Computed values

We ran GGA-PBE on RbPO3 in Cmc2_1 and found that its E_f is -2.25 eV atom⁻¹. As measured, RbPO3 (P21/c) has a formation enthalpy of -1237 kJ/mol (298.15 K, National Bureau of Standards evaluation of decomposition pressures).